DFT results

- MgCu2In (P6_3/mmc, no. 194): DFT (PBEsol) formation energy -0.09 eV atom⁻¹
- Ta2V3Ni (R-3m, no. 166), Mo-on-Ta substitution (Mo_{Ta}), 1 in every 8 substituted: r2SCAN meta-GGA (remark: doubtful: it includes the strain energy of another functional's geometry) substitutional energy 0.45 eV
- mercuric fluoride (HgF2) (Fm-3m, no. 225): DFT (PBEsol) V/N 14.2 Å³/atom [experiment: volume 14.17 Å³/atom (diffraction)]
- TiVMn2S8 (P-1): rVV10 (remark: doubtful) formation energy -0.93 eV atom⁻¹
- V4AuCuC2 (P-6m2, no. 187), (11-20) surface, d_slab = 7.2 Å: r2SCAN meta-GGA mean nearest-neighbour distance 2.101 angstrom, z_max − z_min of the slab's atomic positions 6.230 angstrom, shortest interatomic distance d_min 1.879 angstrom
- Mg2Ag3In (Cmmm, no. 65), neutral Ag vacancy (V_{Ag}) (next to 6 Ag, 3 In and 5 Mg), pure-element reservoirs, 36-atom supercell: PET-OMAD-S (machine-learned potential) defect formation energy 0.46 eV
- Pd2AuTe6 (P-31m, no. 162), (10-10) surface, d_slab = 12.3 Å: HSE06 hybrid DFT work function φ 5.01 eV
- Mg3IrGa3Ge2 (P31m): HSE06 hybrid DFT electronic density of states near the Fermi level (within about 0.4 eV) 0.283 states/eV per atom
- thallium molybdate (Tl2MoO4) (C2, no. 5), Pb-on-Tl substitution (Pb_{Tl}) (6-fold site), 1 in every 8 substituted: DD-PBE0 computed widest gap in the density of states around EF 3.082 eV, computed HOMO-LUMO energy gap ΔEHL 1.231 eV, total spin magnetic moment of the cell 1 Bohr magnetons, largest atomic spin magnetic moment 0.152 Bohr magnetons
- anti-bixbyite magnesium nitride, Ru-on-Mg substitution (Ru_{Mg}), 1 in every 24 substituted: r²SCAN+D3(BJ) substitutional energy 4.76 eV
- TaSnSe2 (P63/mmc), Hf substituting for Ta, 1 in 8: WC electronic density of states near the Fermi level (within about 0.4 eV) 0.429 states/eV per atom
- CoGaGe (P4/nmm, no. 129): r2SCAN meta-GGA electronic density of states near the Fermi level (within about 0.2 eV) 0.310 states/eV per atom, electron spin polarization in an energy window around EF 10.16 %, largest atomic spin magnetic moment 0.744 Bohr magnetons
- CaPuO4 (R-3m), (11-20) surface, 3.8 Å film: PBEsol+U ionization potential (IP) 4.76 eV
- Pd7CuP2 (I4/mmm), (100) surface, 5.8 Å film: DFT-LDA work function φ 5.02 eV
- Fe5Al3 (Im-3m, no. 229), neutral Fe antisite on the Al site (Fe_{Al}), periodic cell with 32 atoms: DFT (PBEsol) electronic density of states near the Fermi level (within about 0.4 eV) 1.048 states/eV per atom, electron spin polarization in an energy window around EF -13.07 %, total spin magnetic moment of the cell 19.23 Bohr magnetons, largest atomic spin magnetic moment 2.219 Bohr magnetons
- EuCdSn (P63mc): HISS (remark: doubtful) electronic density of states near the Fermi level (within about 0.2 eV) 0.070 states/eV per atom
- Ti4Fe (I4/m), (100) surface, 7.1 Å film: HSE06 hybrid DFT electronic density of states near the Fermi level (within about 0.2 eV) 0.821 states/eV per atom
- Bi3SbS2Se2Te2 (Pm): HSE06+D3 V/N 29.8 Å³/atom
- Au2Cu3Al2 (C2/m, no. 12), (001) surface, d_slab = 6.3 Å: r²SCAN+SOC electronic density of states near the Fermi level (within about 0.2 eV) 0.423 states/eV per atom
- GaAl2As3 (Pmn2_1, no. 31), (100) surface, d_slab = 12.1 Å: mTASK conduction band minimum below the vacuum level 3.53 eV
- Mo2GaC MAX phase, Cl-on-C substitution (Cl_{C}), 1 in every 8 substituted: DFT (PBEsol) electronic density of states near the Fermi level (within about 0.4 eV) 0.574 states/eV per atom
- Ag3NO3Se (R3c, no. 161), Br-on-Se substitution (Br_{Se}), 1 in every 4 substituted: r2SCAN meta-GGA computed widest gap in the density of states around EF 0.815 eV, computed HOMO-LUMO energy gap ΔEHL 0.000 eV
- cobalt(II) titanate (CoTiO3) (R-3, no. 148): DFT (PBEsol) V/N 10.0 Å³/atom [experiment: volume 10.31 Å³/atom (diffraction)]
- Zr5ZnSb3 (P6_3/mcm, no. 193), Cd-on-Zn substitution (Cd_{Zn}), 1 in every 4 substituted: r2SCAN meta-GGA substitutional energy 0.93 eV